AgMoO2(PO4) (P21/c): theory against experiment

Volume. Calculations give 12.7 Å³/atom with DFT (r2SCAN). Measurements give 12.73 Å³/atom (diffraction).